DFT results

Compound	Space group	Case	expt.	Theory	Remark	Result
MgCd4Se5	I-4	-	-	B3LYP	-	computed smallest direct gap 2.141 eV
CuAuAl₂S₄	I-4	-	-	mBJ	-	hole mass (harmonic mean over directions) 1.892 m_e
HfPtZn	Cmcm	-	-	r2SCAN	-	resistivity at 300 K 33.8 μΩ cm
Ta₂V₃W	R-3m	-	-	HSE06	-	density of states within about 0.2 eV of the Fermi level 0.253 states/eV per atom
Zn4SSe2Te	P-4m2	-	-	Stillinger-Weber (force field)	without LO-TO splitting	top optical phonon 423 cm⁻¹
ordered Hf₀.₇₅Zr₀.₂₅C	Pmmm	on the lattice of Hf3TaC4	-	r2SCAN	-	density of states within about 0.2 eV of the Fermi level 0.113 states/eV per atom
Mo₂TiTe₆	C2/m	-	-	rVV10	-	computed band gap 0.00 eV
W3MoTe8	P-6m2	-	-	r2SCAN+SOC	-	computed smallest direct gap 0.718 eV
RbNaMgO₂	C2/c	+3% biaxial strain in the (001) plane	-	HSE06	-	volume 16.6 Å³ per atom
Y₂OSeF₂	R-3m	-	-	r2SCAN	without LO-TO splitting	top optical phonon 553 cm⁻¹
Cs₂AgTlCl₂F₄	I4/mmm	-	-	r2SCANh	doubtful: the cell and its end members may not have kept one structure	energy of mixing from Cs2AgTlF6 and Cs2AgTlCl6 in the Fm-3m structure 53.80 meV/atom
Pd₄Pt₂Ge₃	Amm2	-	-	HISS	-	volume 14.9 Å³ per atom
1T-MnSe2	P-3m1	-	MnSe2 (Pa-3): volume 22.02 Å³/atom (diffraction)	rVV10	-	volume 21.1 Å³ per atom
CdPbS2	R3m	on the lattice of CdHgS2	-	HSE06	without LO-TO splitting	top optical phonon 344 cm⁻¹
CsLaSTe	R3m	-	-	PET-OMat-S (machine-learned potential)	-	energy of formation -1.68 eV per atom
NbSbP2O10	P4mm	-	-	PBEsol	doubtful: the cell and its end members may not have kept one structure	energy of mixing from NbPO5 and SbPO5 in the P4/nmm structure 3.102 meV/atom